Task: estimate the TPSS result for La2FeAlO6 (P4/mmm, #123) (pressure: 12 GPa) (remark: doubtful).
Answer: largest spin moment on one atom 1.364 μB

Q: What does r2SCAN give for sodium manganese orthosilicate (Pmn21, #31)?
A: The largest spin moment on one atom is 4.490 μB.

Q: What does PBE+U give for Cs2Li3CrO4 (Ibam, #72)?
A: The largest spin moment on one atom is 2.840 μB.

Q: What does HSEsol give for FeCo3S8 (R-3, #148) (-1% equibiaxial strain in (0001))?
A: The largest spin moment on one atom is 1.048 μB.

Task: estimate the PBE0 result for Mn2P2S3Se3 (Cm, #8) (-0.5% equibiaxial strain in (001)).
Answer: largest spin moment on one atom 4.440 μB
Experiment gives unstrained MnPS1.5Se1.5 (alloy, layered rhombohedral, MnPSe3 type, R-3) an ordered moment of 4.37 μB (for Mn, 15 K, neutron magnetic PDF).

Q: What does PBE+U give for Fe3Al2VO8 (C2/m, #12)?
A: The largest spin moment on one atom is 3.740 μB.

Task: estimate the PBE+U result for YFe4Co3O12 (Im-3).
Answer: largest spin moment on one atom 4.290 μB

Task: estimate the SCAN result for HfVTi2O8 (Cmm2).
Answer: largest spin moment on one atom 0.965 μB

Q: What does PBEsol give for VCuCl2F (C2/m, #12) (remark: doubtful: it relaxed to a cell whose proportions differ from the given one's by over 8%)?
A: The largest spin moment on one atom is 2.338 μB.

Task: estimate the PW91+U result for cubic spinel CuRh2O4.
Answer: largest spin moment on one atom 0.203 μB
When CuRh2O4 (tetragonally distorted spinel, I41/amd) is measured, the ordered moment is 0.56 μB (powder, for Cu, 4 K, neutron scattering).

Q: What does LDA give for EuZnSiSe4 (Ama2, #40) (-1% equibiaxial strain in (010))?
A: The largest spin moment on one atom is 6.618 μB, the energy relative to the unstrained cell is 1.213 meV/atom and the mean in-plane stress, positive in tension is -0.780 GPa.

Q: What does LDA give for NaCrTe2 (R-3m, #166)?
A: The largest spin moment on one atom is 2.947 μB.